When SrAl2ZrO6 in I-42m is calculated with MACE-MPA-0+D3(BJ) (machine-learned potential), the ΔHf is -3.25 eV atom⁻¹.
We ran DFT-PBEsol on hexagonal TiZn in P-6m2 and found that its ΔHf is -0.04 eV atom⁻¹.
When zinc-blende GaSb in F-43m (on the lattice of AlSb) is calculated with DFT (r2SCAN), the bulk elastic modulus is 48 GPa. Experiment gives unstrained GaSb (F-43m) a bulk modulus of 57 GPa.
When hexagonal BeSc2P2S in P-6m2 is calculated with PET-MAD-S 1.6+D3(BJ) (machine-learned potential), the ΔHf is -1.14 eV atom⁻¹.
When rhombohedral LiCr3Ag4O8 in R-3m is calculated with PBE+U, the largest local spin magnetic moment μ_spin is 2.980 μ_B.
When orthorhombic tridymite (silicon dioxide) in C2221 (+3% uniaxial strain along [010]) is calculated with revPBE, the calculated energy band gap is 5.79 eV. Experimentally, unstrained SiO2 (amorphous, fused silica) has a band gap of 9.0 eV (298 K).
When monoclinic HfWTi2O8 in Pm (-3% uniaxial strain along [100]) is calculated with DFT (r2SCAN), the maximum distance from W to its first-shell neighbors is 2.039 Å and the average strain perpendicular to the loading direction is 1.127 %.
We ran DFT (LDA) on rutile GeO2 in P42/mnm (at 12 GPa) and found that its mean high-frequency relative permittivity is 4.215, its directionally averaged long-wavelength refractive index is 2.053 and its birefringence (ne − no) is 0.080. Experiment gives GeO2 (P42/mnm) at ambient pressure an electronic permittivity of 4.1 (in the basal plane). Experiment gives GeO2 (crystalline, 6-coordinated Ge, P42/mnm) at ambient pressure a refractive index of 2.016 (at 589 nm, mean over crystal directions if anisotropic). Experiment gives GeO2 (hexagonal, P3121) at ambient pressure a size of the birefringence of 0.04.
We ran DFT-PBE on orthorhombic CsFe2In9 in Cmmm and found that its ΔHf is 0.01 eV atom⁻¹.
When Al4PSb2As in Pm is calculated with DFT-PBEsol, the minimum optical phonon frequency ω_min at the Γ point (imaginary modes negative) is 56.89 cm-1.
When orthorhombic In2AlAs3 in Imm2 is calculated with revPBE, the minimum optical phonon frequency ω_min at the Γ point (imaginary modes negative) is 54.64 cm-1.
When monoclinic In2GaSb3 in Cc (-0.5% biaxial strain in the (010) plane) is calculated with DFT-PBE, the volume is 34.0 Å^3/atom.
When orthorhombic Cu4Ag2GaSn in Amm2 is calculated with MACE-MPA-0 (machine-learned potential), the volume is 15.2 Å^3/atom.
We ran DFT-PBE on a free-standing 2D crystal of MoSTe (+2% biaxial strain in its plane) and found that its strain-induced change in total energy is 9.578 meV per atom and its average in-plane stress σ2D (+ tensile, − compressive) is 2.372 N/m.
We ran PW91 on MgCd3S2Se2 in Cm (-3% biaxial strain in the (001) plane, other dimensions held) and found that its hole effective mass mh* harmonically averaged over directions is 0.313 m_e, its strain-induced change in total energy is 18.30 meV per atom and its mean in-plane normal stress in the tension-positive convention is -3.807 GPa.
We ran DFT-PBE on rhombohedral NaAgClBr in R3m (+3% biaxial strain in the (0001) plane, other dimensions held) (remark: without LO-TO splitting) and found that its maximum zone-center phonon frequency (no LO-TO splitting) is 141 cm-1.